compound  space group  case  method  result  measured
rhombohedral InGaN2  R3m  P = 1 GPa  GGA-PBEsol  cell length a 3.343 Å; lattice constant c 16.52 Å; mass density 6.625 g/cc; ⟨dNN⟩ 1.988 Å; ⟨dNN⟩ (N site, 4-fold coordination) 2.055 Å  -
RuNiSi4  R-3m  -  GGA-PBEsol  cell length a 3.862 Å; lattice constant c 19.38 Å; mass density 5.416 g/cc; ⟨dNN⟩ 2.352 Å  -
trigonal SrAl2Si2  P-3m1  uniaxial [0001] strain of +2%  GGA-PBEsol  cell length a 4.164 Å; lattice constant c 7.475 Å; mass density 2.926 g/cc; ⟨dNN⟩ 2.648 Å; shortest Al–X distance (X in the first shell) 2.519 Å; longest center-to-vertex distance in the Al coordination polyhedron 2.602 Å  unstrained SrAl2Si2 (P-3m1): a = 4.183, c = 7.41 Å (single crystal, 90 K, single-crystal diffraction)
monoclinic TaNb2N3  C2/m  -  r²SCAN  cell length a 13.73 Å; cell parameter along the b axis 3.094 Å; lattice constant c 6.223 Å; mass density 10.47 g/cc; ⟨dNN⟩ 2.155 Å; interaxial angle β in the conventional cell 101.1 °  -
Ru3Ni  Pmmm  -  GGA-PBEsol  cell length a 2.642 Å; cell parameter along the b axis 3.706 Å; lattice constant c 5.182 Å; mass density 11.85 g/cc; ⟨dNN⟩ 2.551 Å; shortest Ru–X distance (X in the first shell) 2.512 Å  -
tetragonal Ba2ZrTiO6  P4/mmm  uniaxial [001] strain of -1%  GGA-PBEsol  cell length a 4.115 Å; lattice constant c 8.059 Å; mass density 6.202 g/cc; ⟨dNN⟩ 2.170 Å; shortest O–X distance (X in the first shell) 1.922 Å; longest center-to-vertex distance in the O coordination polyhedron 2.108 Å  -
orthorhombic TaNbAsP  Imm2  (001) biaxial strain, ε = +0.8%  GGA-PBE  cell length a 3.417 Å; cell parameter along the b axis 3.444 Å; lattice constant c 11.52 Å; mass density 9.301 g/cc; ⟨dNN⟩ 2.572 Å; shortest Ta–X distance (X in the first shell) 2.538 Å  -
hexagonal BaAgAs  P6_3/mmc  uniaxial [0001] strain of +1.5%  GGA-PBE  cell length a 4.649 Å; lattice constant c 9.230 Å; mass density 6.154 g/cc; ⟨dNN⟩ 2.969 Å; shortest As–X distance (X in the first shell) 2.684 Å; longest center-to-vertex distance in the As coordination polyhedron 2.684 Å  unstrained BaAgAs (P63/mmc): a = 4.607, c = 8.915 Å (powder XRD)
hexagonal HfMn6Si6  P6/mmm  -  GGA-PBE  cell length a 4.963 Å; lattice constant c 7.837 Å  -
Zr2CS MAX phase  P63/mmc  at 5 GPa  GGA-PBEsol  cell length a 3.356 Å; lattice constant c 12.02 Å; mass density 6.415 g/cc; ⟨dNN⟩ 2.377 Å; shortest C–X distance (X in the first shell) 2.291 Å; longest center-to-vertex distance in the C coordination polyhedron 2.291 Å  Zr2CS (P63/mmc) at ambient pressure: density 6.2 g/cm³ (theoretical density from lattice parameters); Zr2CS (hexagonal, P63/mmc) at ambient pressure: a = 3.4, c = 12.11 Å
SiGe7  P3m1  -  GGA-PBEsol  cell length a 3.991 Å; lattice constant c 13.07 Å; mass density 4.941 g/cc; ⟨dNN⟩ 2.435 Å; shortest Si–X distance (X in the first shell) 2.399 Å; longest center-to-vertex distance in the Si coordination polyhedron 2.430 Å  -
HfZrV2Si4  Pmm2  at 2.5 GPa  r²SCAN  cell length a 3.536 Å; cell parameter along the b axis 7.281 Å; lattice constant c 4.776 Å; mass density 6.535 g/cc; ⟨dNN⟩ 2.521 Å; shortest Si–X distance (X in the first shell) 2.444 Å  -
cubic Au3Cd  Pm-3m  -  GGA-PBEsol  cell length a 4.124 Å; mass density 16.65 g/cc; ⟨dNN⟩ 2.916 Å  -
rhombohedral La2VFe16  R3m  -  GGA-PBE  cell length a 8.560 Å; lattice constant c 12.62 Å  -
cubic Mn  P4_132  -  GGA-PBEsol  cell length a 5.942 Å; mass density 8.695 g/cc; ⟨dNN⟩ 2.327 Å  Mn (bcc): density 7.43 g/cm³ (293 K)
rhombohedral NaLiTa2S6  R32  P = 20 GPa  GGA-PBEsol  cell length a 6.263 Å; lattice constant c 14.59 Å; mass density 5.871 g/cc; ⟨dNN⟩ 2.282 Å; shortest Ta–X distance (X in the first shell) 2.304 Å; longest center-to-vertex distance in the Ta coordination polyhedron 2.344 Å  -
monoclinic HfNiSi4  P2/c  P = 12 GPa  GGA-PBEsol  cell length a 5.531 Å; cell parameter along the b axis 4.681 Å; lattice constant c 6.038 Å; mass density 7.463 g/cc; ⟨dNN⟩ 2.448 Å; shortest Ni–X distance (X in the first shell) 2.348 Å  -
rhombohedral NaLiNb2O6  R3  -  GGA-PBE  cell length a 5.323 Å; lattice constant c 15.10 Å; mass density 4.191 g/cc; ⟨dNN⟩ 1.972 Å; shortest Nb–X distance (X in the first shell) 1.888 Å; longest center-to-vertex distance in the Nb coordination polyhedron 2.138 Å  -
Sc6InN7  C2/m  -  GGA-PBE  cell length a 10.16 Å; cell parameter along the b axis 4.534 Å; lattice constant c 7.182 Å; mass density 4.893 g/cc; ⟨dNN⟩ 2.213 Å; interaxial angle β in the conventional cell 98.10 °  -
PdPtTe2  P-3m1  -  GGA-PBE  cell length a 4.231 Å; lattice constant c 5.730 Å; mass density 10.41 g/cc; ⟨dNN⟩ 2.819 Å  -
monoclinic InGaPSb  Pm  -  GGA-PBEsol  cell length a 5.995 Å; cell parameter along the b axis 4.219 Å; lattice constant c 8.479 Å; mass density 5.223 g/cc; ⟨dNN⟩ 2.506 Å; interaxial angle β in the conventional cell 90.07 °  -
monoclinic Ge2SiN4  P2_1/m  uniaxial [001] strain of +2%  GGA-PBE  cell length a 7.932 Å; cell parameter along the b axis 3.042 Å; lattice constant c 8.135 Å; mass density 4.498 g/cc; ⟨dNN⟩ 1.793 Å; shortest Ge–X distance (X in the first shell) 1.842 Å  -
monoclinic ScInN2  C2/m  (001) biaxial strain, ε = +1%  GGA-PBEsol  cell length a 10.81 Å; cell parameter along the b axis 3.268 Å; lattice constant c 5.537 Å; mass density 6.466 g/cc; ⟨dNN⟩ 2.260 Å; shortest Sc–X distance (X in the first shell) 2.248 Å  -
hexagonal Ti  P6/mmm  -  GGA-PBE  cell length a 4.580 Å; lattice constant c 2.832 Å; mass density 4.636 g/cc; ⟨dNN⟩ 2.707 Å; shortest Ti–X distance (X in the first shell) 2.644 Å; longest center-to-vertex distance in the Ti coordination polyhedron 2.999 Å  a = 4.625, c = 2.813 Å (ω, hexagonal, 298 K); Ti (hexagonal, P63/mmc): density 4.54 g/cm³
tetragonal LuYAl2O6  P4/mmm  P = 20 GPa  GGA-PBEsol  cell length a 3.582 Å; lattice constant c 7.164 Å; mass density 7.476 g/cc; ⟨dNN⟩ 1.939 Å; ⟨dNN⟩ (Lu site, 12-fold coordination) 2.532 Å  -
trigonal PbGe2C  P3m1  P = 1.5 GPa  rev-vdW-DF2  cell length a 3.232 Å; lattice constant c 8.493 Å; mass density 7.877 g/cc; ⟨dNN⟩ 2.236 Å; shortest C–X distance (X in the first shell) 1.953 Å; longest center-to-vertex distance in the C coordination polyhedron 1.953 Å  -
monoclinic SnGeSi2O8  C2  (010) biaxial strain, ε = -1%  r²SCAN  cell length a 7.044 Å; cell parameter along the b axis 7.120 Å; lattice constant c 7.112 Å; mass density 3.496 g/cc; ⟨dNN⟩ 1.660 Å; shortest Si–X distance (X in the first shell) 1.622 Å  -
rhombohedral InGaNSb  R3m  -  GGA-PBE  cell length a 3.938 Å; lattice constant c 20.11 Å; mass density 5.910 g/cc; ⟨dNN⟩ 2.211 Å  -
ζ′-Au5Sn  -  (0001) biaxial strain, ε = -0.75%  GGA-PBE  cell length a 5.124 Å; lattice constant c 14.87 Å; mass density 16.26 g/cc; ⟨dNN⟩ 2.935 Å; shortest Sn–X distance (X in the first shell) 2.959 Å; longest center-to-vertex distance in the Sn coordination polyhedron 3.018 Å  unstrained Au5Sn (ζ', hcp, R32): density 17.08 g/cm³; unstrained Au5Sn (R32): a = 5.092, c = 14.333 Å (diffraction)
hexagonal VNbC2  P-6m2  P = 15 GPa  GGA-PBE  cell length a 2.907 Å; lattice constant c 5.460 Å; mass density 6.978 g/cc; ⟨dNN⟩ 2.136 Å; shortest V–X distance (X in the first shell) 2.108 Å; longest center-to-vertex distance in the V coordination polyhedron 2.108 Å  -
monoclinic In6PAs2Sb3  Cm  (100) biaxial strain, ε = +1%  r²SCAN  cell length a 5.845 Å; cell parameter along the b axis 5.919 Å; lattice constant c 18.47 Å; mass density 6.420 g/cc; ⟨dNN⟩ 2.787 Å; shortest In–X distance (X in the first shell) 2.650 Å  -
SrHfO3  R3m  at 10 GPa  GGA-PBEsol  cell length a 5.720 Å; lattice constant c 7.006 Å; mass density 7.881 g/cc; ⟨dNN⟩ 2.185 Å; shortest interatomic distance involving Hf 2.020 Å  SrHfO3 (orthorhombic perovskite, Pnma) at ambient pressure: density 7.6 g/cm³